As measured, unstrained Ni2CuSn (Fm-3m) has a volume of 13.05 Å³/atom (diffraction). At the SOGGA11 level, Ni2CuSn in Fm-3m (+1% uniaxial strain along [110]) shows an atomic volume of 14.3 Å^3/atom. According to r2SCAN, MoWTaN3 in R3 (under uniaxial strain of -0.75% in the [0001] direction) has an atomic volume of 10.3 Å^3/atom. According to MACE-MPA-0 (machine-learned potential), CuPt4Ni3 in P4/mmm has an atomic volume of 13.5 Å^3/atom. At the MACE-MPA-0 (machine-learned potential) level, Mn6Cd4TeS3Se6 in Pm shows an atomic volume of 27.3 Å^3/atom.